Calculated properties

Within SevenNet-l3i5 (machine-learned potential), ordered In₀.₄Ga₀.₆P (space group R3m) is found to have a compression modulus of 61 GPa. SnPtS₂Se₂ (space group P2/m) was studied in rev-vdW-DF2, where its theoretical band gap equals 0.34 eV. Within DFT-PBEsol, Cd2Zn2S3Se (space group P3m1) (-3% biaxial strain in the (0001) plane) is found to have a lattice constant a of 3.875 Å, a lattice parameter c of 13.48 Å, a theoretical density of 5.027 g/cm³, a ⟨dNN⟩ of 2.393 Å, a shortest Zn nearest-neighbour distance of 2.292 Å and a maximum first-shell bond length around zinc of 2.433 Å. Within DFT (LDA), Ge₂Bi₂Te₅ (space group Cm) ((001) in-plane biaxial strain of +0.8%) (remark: doubtful: the gap is so narrow that the bands may be crossed or inverted) is found to have a theoretical band gap of 0.04 eV. In the lab, SrHfO3 (Pnma) shows a band gap of 6.1 eV (film, spectroscopic ellipsometry). SrHfO3 (space group Cmcm) was studied in DFT-PBE, where its theoretical lowest direct bandgap equals 3.979 eV. Nb3SnS8 (space group Imm2) was studied in optB86b-vdW, where its theoretical band gap equals 0.00 eV. AuLiSe (space group P4/mmm) was studied in DFT-r2SCAN (remark: doubtful: it includes the strain energy of another functional's geometry), where its formation enthalpy equals -0.47 eV/atom. Within DFT (LDA), ordered Sn₀.₂₅Ge₀.₇₅Se (space group Pm) (uniaxially strained by -1% along [100]) is found to have an E(ε) − E(0) of 0.186 meV per atom and an applied uniaxial stress (σ > 0 for tension) of -0.279 GPa. Within DFT-PBE, ScInN2 (space group P3m1) is found to have a formation enthalpy of -0.78 eV/atom. B₅P₃As₂ (space group R3m) ((0001) in-plane biaxial strain of +1%) was studied in DFT-PBEsol, where its theoretical lowest direct bandgap equals 2.532 eV. Within rigid-ion Morse (force field), MgNiO₂ (space group R3̄m) ((0001) in-plane biaxial strain of +1.2%) is found to have an atomic volume of 9.5 Å³ per atom. Within DFT-PBE, GdInGa₂O₆ (space group Cm) is found to have a formation enthalpy of -2.08 eV/atom. NaNbO₂S (space group P4/mmm) (pressure: 15 GPa) was studied in DFT-PBEsol, where its theoretical lowest direct bandgap equals 0.856 eV. Ga₃SeS₂ (space group C2/m) ((010) in-plane biaxial strain of -0.8%) was studied in PBE+D3(BJ), where its orientationally averaged effective hole mass (harmonic average) equals 0.314 mₑ, its E(ε) − E(0) equals 0.662 meV per atom and its average of the two in-plane principal stresses (tension taken as positive) equals -0.595 GPa. Within optB88-vdW, Al₂AsPO₈ (space group P222) (-2.4% (100) biaxial strain, out-of-plane dimension fixed) is found to have a CBM effective mass of 0.76 mₑ. Within PET-OMat-S (machine-learned potential), Ba₃Pb₂O₇ (space group I4/mmm) (remark: without LO-TO splitting) is found to have a highest-frequency Γ mode without LO–TO splitting of 547 cm^-1.